Computed values

1. AgCl6Li5 (P-3m1, trigonal), -3% strain applied along the [1-100] axis: DFT-PBE calculated smallest direct gap 3.477 eV
2. AlB7N8 (Pmm2): PBE+D3(BJ) calculated smallest direct gap 2.687 eV
3. c-O2Zr: PBE0@PBE calculated smallest direct gap 6.399 eV [lab value: O2Zr (monoclinic, P21/c): smallest direct gap 5.3 eV (electron energy loss spectroscopy)]
4. alpha-GeSe (Pnma, orthorhombic), uniaxially strained by +1.5% along [001], zero transverse strain: rSCAN calculated smallest direct gap 1.088 eV [lab value: unstrained GeSe (Pnma): smallest direct gap 1.15 eV (single crystal, room-temperature absorption)]